First-principles data

crystal & theory & spin moment of iridium [μB] & measured \\
\hline
α-IrNa$_{2}$O$_{3}$ & r2SCAN+rVV10 & 0.45 & ordered moment 0.22 μB (single crystal, for Ir, single-crystal neutron diffraction) \\